When AuK5PoO2 (space group P4/mmm) is calculated with r²SCAN+rVV10, the energy separation ΔE to the next valence band is 0.00 eV.

Measurements on CsNpS2O8 (P21/c) find a volume of 15.29 Å³/atom (296 K, diffraction). We ran r2SCAN meta-GGA on CsNpS2O8 (space group P2_1/c) and found that its mean atomic volume is 15.4 Å^3/atom.

We ran r2SCAN meta-GGA on RhZr2Ge2 (space group C2/m) and found that its formation energy is -0.92 eV per atom.

We ran r2SCAN meta-GGA on Ca2MgTaO6 (space group P21/c) and found that its C44 is 72.6 GPa, its C55 is 59.7 GPa, its C66 is 58.5 GPa, its C15 is -4.0 GPa, its C25 is -2.7 GPa and its C35 is 12.0 GPa.

We ran r2SCAN meta-GGA on Sr5Al5Sn (space group P-6m2) and found that its N(EF) is 0.35 per eV per atom.

When CrPtLi4O6 (space group C2) is calculated with r2SCAN meta-GGA, the electron effective mass at 2° from the c axis is 3.5 m₀, the effective mass of conduction electrons along a direction inclined 2° to the reciprocal lattice vector a* is 5.8 m₀ and the electron effective mass along b is 6.0 m₀.

We ran r2SCAN meta-GGA on Ba3GeO4 (space group Pmn21) and found that its hole effective mass along the a axis is 0.59 m₀, its hole effective mass along the c axis is 1.7 m₀ and its mh* along b is 1.7 m₀.

We ran r2SCAN meta-GGA on Al4Ni2HfLa (space group Amm2) and found that its orbital-resolved DOS at EF for La 5d (eV⁻¹ per La atom) is 0.54, its orbital-resolved DOS at EF for La 4f (eV⁻¹ per La atom) is 0.055, its orbital-resolved DOS at EF for Hf 5d (eV⁻¹ per Hf atom) is 0.84, its orbital-resolved DOS at EF for Ni 3d (eV⁻¹ per Ni atom) is 0.26 and its orbital-resolved DOS at EF for Al 3p (eV⁻¹ per Al atom) is 0.24.

We ran r2SCAN meta-GGA on CsCl-type IrY and found that its unscreened Drude plasma frequency ħω_p is 3.66 eV, its lowest plasmon energy is 11.23 eV, its plasmonic FOM (−Re ε/Im ε) at 633 nm is 1.0, its solar energy absorption of an opaque layer is 35 %, its visible light transmission (VLT) through a 10 nm film is 48 % and its average interband contribution to Im(ε) in the 800–2500 nm range is 60.

We ran r²SCAN+rVV10 on Sr2H2IBr (space group P4mm) and found that its minimum strontium–hydrogen bond distance d_min is 2.47 Å, its minimum strontium–bromine bond distance d_min is 3.19 Å and its minimum strontium–iodine bond distance d_min is 3.39 Å.

We ran r²SCAN+U on V2OF4 (space group C2/c) and found that its mh* (3° from a) is 13 m₀.

When BaAu2GaSn (space group P4/nmm) is calculated with r2SCAN meta-GGA, the orbital-resolved DOS at EF for Ba 5d (eV⁻¹ per Ba atom) is 0.57, the orbital-resolved DOS at EF for Au 5d (eV⁻¹ per Au atom) is 0.10, the orbital-resolved DOS at EF for Ga 4s (eV⁻¹ per Ga atom) is 0.061, the orbital-resolved DOS at EF for Ga 4p (eV⁻¹ per Ga atom) is 0.57, the orbital-resolved DOS at EF for Sn 5s (eV⁻¹ per Sn atom) is 0.034 and the orbital-resolved DOS at EF for Sn 5p (eV⁻¹ per Sn atom) is 0.61.

When Tl3Fr2Cl5 (space group C2/m) is calculated with r²SCAN+rVV10, the mean atomic volume is 36.8 Å^3/atom.

When V4FeO12 (space group P1) is calculated with r²SCAN+U, the average QTAIM atomic volume of Fe is 7.6 Å^3, the average QTAIM atomic volume of V is 7.4 Å^3 and the average QTAIM atomic volume of O is 16.1 Å^3.

When Ba3BiRuIrO9 (space group Cc) is calculated with r2SCAN meta-GGA, the unsigned on-site spin magnetic moment (Ru, w/ SOC) is 1.19 μB and the unsigned on-site spin magnetic moment (Ir, w/ SOC) is 0.06 μB.

We ran r2SCAN meta-GGA on In4Pt2Ni (space group R-3m) and found that its spectral width of the indefinite-permittivity range is 0.00 eV and its average interband contribution to Im(ε) in the 800–2500 nm range is 39.